compound & space group & system & functional & remark & result & experimental value \\
\hline
Mg6Nb5O21P & Pc & - & r2SCANh & - & volume 12.9 Å³/atom & - \\
AlGe2As & Pmn21 & - & r2SCAN+rVV10 & - & theoretical least direct gap 1.14 eV & - \\
Hf3Y3LaN8 & Cmc21 & - & r2SCAN meta-GGA & - & bulk modulus 184 GPa & - \\
In3O4F & P-3 & (0001)-oriented surface & r2SCAN+rVV10 & - & semilocal ionisation energy 8.64 eV; semilocal electron affinity 6.81 eV & - \\
Zn3Ag3Sc4 & P4/mmm & - & r2SCAN meta-GGA & - & shear modulus 40 GPa; Young's modulus 104 GPa & - \\
CuMg4O5 & C2/m & - & the RPA on the spins' coupling (on r2SCAN+U's orbitals) & - & lead of parallel spins by the RPA -55 meV per magnetic atom & - \\
Sn2AlCu2Cs3S8 & P422 & - & HSE06 hybrid DFT & - & net moment 0.00 μB/atom & - \\
Ag2InGaTe2Se2 & C2 & (110) surface & r2SCAN+rVV10 & - & surface energy 0.39 J/m2 & - \\
Ba6Ti3O10(O2)2 & C2/c & - & HSE06 hybrid DFT & - & theoretical least direct gap 3.35 eV & - \\
Sb4TeSe5 & C2/m & - & HSE06 hybrid DFT & - & theoretical least direct gap 0.37 eV; theoretical band gap with spin-orbit coupling 0.22 eV & - \\
Ta3ZnS6 & P63/mcm & - & GGA-PBEsol & - & energy of formation -1.10 eV/atom & - \\
Ga2CuLiS4 & I-42m & - & r2SCAN meta-GGA & - & volume 19.0 Å³/atom & - \\
Ti7S8 & Amm2 & - & GGA-PBEsol & - & volume 14.8 Å³/atom & - \\
Ta14KSi14N35 & P-6 & - & r2SCAN+rVV10 & - & mean surface energy of the equilibrium shape 0.52 J/m²; share of the equilibrium shape on its main form of face 87 %; flatness of the equilibrium shape 11.78; elongation of the equilibrium shape 1; sphericity of the equilibrium shape 0.40 & - \\
TlO2H & Pnma & - & r2SCAN+rVV10 & - & shear modulus 27 GPa; Young's modulus 75 GPa & - \\
Pd9CsTe4 & I4/mcm & - & RPBE & on (001) & potential of zero charge in RPBE -1.07 V; double layer's capacitance in RPBE 11.9 μF/cm² & - \\
Ba3SbBO3 & P63/mmc & - & r2SCAN+rVV10 & - & shear modulus 29 GPa; Young's modulus 73 GPa & - \\
PbGa16Y7 & P6/mmm & (11-22)-oriented surface & r2SCAN meta-GGA & - & work function 4.05 eV & - \\
Sr4ZrTi3O12 & Pmmm & - & r2SCANh & - & energy of formation -3.49 eV/atom & - \\
W8Sb3As3Se16 & P3 & - & r2SCAN+D4 & - & energy of formation -0.48 eV/atom & - \\
In3O6H4F & P21 & (001)-oriented surface & r2SCAN+rVV10 & - & semilocal ionisation energy 7.82 eV; semilocal electron affinity 5.80 eV & - \\
Y6Zr3N8F2 & R-3m & - & DFT-LDA & - & density 6.46 g/cm³; energy above competing phases 18 meV/atom; states at Fermi level 0.21 per eV per atom & - \\
Mo3Hg2I7Br & P-1 & - & r2SCAN+rVV10 & - & shear modulus 7 GPa; Young's modulus 18 GPa & - \\
Ni2RbP4 & I4/mmm & (211)-oriented surface, non-spin-polarized & GGA-PBEsol & - & work function 3.97 eV & - \\
CdZn2Cl5 & C2/m & - & r2SCAN+rVV10 & - & density 3.59 g/cm³; energy above competing phases 28 meV/atom; cohesive energy 2.72 eV/atom & - \\
PdCo & Cmcm & (021)-oriented surface & RPBE & - & work function 4.32 eV & - \\
SnO2 & P21/c & (11-1)-oriented surface & r2SCAN+rVV10 & - & ionization energy 7.41 eV & SnO2 (rutile, P42/mnm): ionisation energy 8.5 eV \\
RhNiO3 & R3c & - & r2SCAN meta-GGA & - & shear modulus 100 GPa; Young's modulus 263 GPa & - \\
BiSnW12Ta9 & I4/mmm & - & r2SCAN meta-GGA & - & density 16.91 g/cm³; energy above competing phases 30 meV/atom; cohesive energy 7.59 eV/atom; states at Fermi level 0.47 per eV per atom & - \\
BeLu2O4 & Pnma & - & r2SCAN meta-GGA & - & volume 12.3 Å³/atom & - \\
ordered Mg0.5Hg0.5SiO3 & C2/c & (010)-oriented surface & r2SCAN meta-GGA & - & ionization energy 7.14 eV & - \\
Li3PtOHS2 & Immm & - & r2SCAN meta-GGA & - & share of the equilibrium shape on its main form of face 41 %; elongation of the equilibrium shape 2.26; formation energy of a 5 nm particle -1.168 eV per atom & - \\